Calculated properties

Sn9Ge3O16 (C222)
functional: PBEsol
calculated band gap: 1.34 eV

iron palladium (P-6m2)
functional: PBE
net magnetization: 1.56 μB per atom
experiment: FePd (disordered fcc, Fm-3m): saturation moment per atom = 1.5 μB (298 K, atomically disordered)

δ3-molybdenum mononitride, (0001) plane strained biaxially by -1.2%
functional: SevenNet-l3i5 (machine-learned potential)
cell volume per atom: 10.1 Å3/atom
experiment: unstrained MoN (P63mc): volume = 10.01 Å³/atom (diffraction)

VNbSe4, sheet
functional: PBE
remark: doubtful
formation energy: -0.78 eV per atom

PbGe3O8 (Immm), at the lattice parameters of PbSi3O8
functional: PBE
calculated band gap: 1.69 eV

Ba2BiTaO6 (P4/mmm), external pressure of 2.5 GPa
functional: PET-OMat-S (machine-learned potential)
cell volume per atom: 16.0 Å3/atom

TaPtSe4 (P2/m)
functional: r²SCAN+rVV10
DOS within ~0.2 eV of E_F: 0.539 states/eV per atom

fcc calcium, uniaxial strain ∥ [001]: -3%
functional: PBE
ρ_calc: 1.582 g cm⁻³
mean nearest-neighbour (NN) spacing: 3.877 Å
d_min(Ca–first shell): 3.877 Å
longest Ca–neighbour distance in the first coordination sphere: 3.962 Å
average strain perpendicular to the loading direction: 1.352 %
experiment: unstrained Ca (α fcc, Fm-3m): density = 1550 kg/m³ (298 K)

ScLuY2O6 (I-42m)
functional: PBEsol
formation energy: -3.00 eV per atom

ordered Ge0.25Si0.75 (Cm), (001) plane strained biaxially by -2%
functional: PET-OMAD-S (machine-learned potential)
cell volume per atom: 20.0 Å3/atom

In2AlP2Sb (Imm2), uniaxial strain ∥ [001]: +1%
functional: r2SCAN
calculated band gap: 0.65 eV

Ca3PI3 (Pm-3m)
functional: LDA
directionally averaged hole effective mass (harmonic mean): 0.354 m_e